1. orthorhombic CCoTS in Fmm2, +2% [001] uniaxial strain: PBE+U largest on-site spin moment 2.405 μ_B
2. GdCuSn in P63mc, +2% uniaxial strain along [1-100]: PBEsol largest on-site spin moment 7.177 μ_B; vs experimental value: unstrained GdCuSn (P63mc): ordered moment 6 μB (polycrystal, for Gd, 4 K, neutron powder diffraction)
3. Sr8V3Rh2 in P-4m2: PBE largest on-site spin moment 3.150 μ_B
4. Ni2SiO4 in Fd-3m: LDA largest on-site spin moment 1.531 μ_B; vs experimental value: Ni2SiO4 (Pnma): ordered moment 2.03 μB (for Ni, 2 K, neutron powder diffraction)
5. Mn2AsPTe6, sheet: PBEsol largest on-site spin moment 2.138 μ_B
6. triclinic CuLi2O8W2 in P-1, +3% [100] uniaxial strain: revPBE largest on-site spin moment 0.563 μ_B; vs experimental value: unstrained CuLi2O8W2 (P-1): ordered moment 0.65 μB (for Cu, 1.5 K, neutron powder diffraction)
7. tetragonal CuO6WZr in P4_2nm, (110) biaxial strain, ε = +2%: PBE largest on-site spin moment 0.771 μ_B
8. orthorhombic BiCoO2S in Pmm2: rev-vdW-DF2 largest on-site spin moment 1.782 μ_B
9. CoNiBr4, sheet: LDA+U largest on-site spin moment 2.629 μ_B
10. triclinic CrMn3NaO8 in P-1: HSE06 largest on-site spin moment 2.975 μ_B
11. monoclinic Co2NiO8P2 in P2_1/c: PBE+U largest on-site spin moment 2.750 μ_B
12. BiFe2AlO6 in R3: mBJ largest on-site spin moment 4.039 μ_B